[DFT-PBEsol] ordered Mg0.5Zn0.5O in Pmc2_1: theoretical band gap = 2.0 eV [lab value: Mg0.5Zn0.5O (alloy): band gap = 4.5 eV (film)]
[rSCAN] PdAuSn2 in P-3m1, +1.5% uniaxial strain along [0001]: theoretical band gap = 0.0 eV
[DFT (LDA)] SiGe5N8 in Pm: theoretical band gap = 3.1 eV
[r2SCAN+D3(BJ)] ordered PtSe1.75Te0.25 in Cm, (001) plane strained biaxially by -0.8%: theoretical band gap = 0.0 eV
[HSE06@PBE] Sr3AlNbO7 in I4mm, (001) plane strained biaxially by +0.5%: theoretical band gap = 2.2 eV
[vdW-DF-C09] Ta4Pb4C5Ge3 in P3m1: theoretical band gap = 0.0 eV
[PBE+D3] CdCuS2 in P3m1: theoretical band gap = 0.0 eV
[SCAN] YbMg2SbBi in P3m1, -0.75% uniaxial strain along [0001] (remark: 4f levels left out): theoretical band gap = 0.7 eV
[LAK] PbHfO3 in I4/mcm: theoretical band gap = 2.9 eV [lab value: PbHfO3 (perovskite, Pbam): band gap = 3.4 eV (optical measurement)]
[WC] ordered ZrSn0.5Ge0.5O4 in Cmm2: theoretical band gap = 2.2 eV
[DFT-PBEsol] HfZr3O8 in Pmmm: theoretical band gap = 3.5 eV
[DFT-r2SCAN] HfZr2SnO8 in Pmm2, constrained to the HfZr2TiO8 lattice: theoretical band gap = 3.2 eV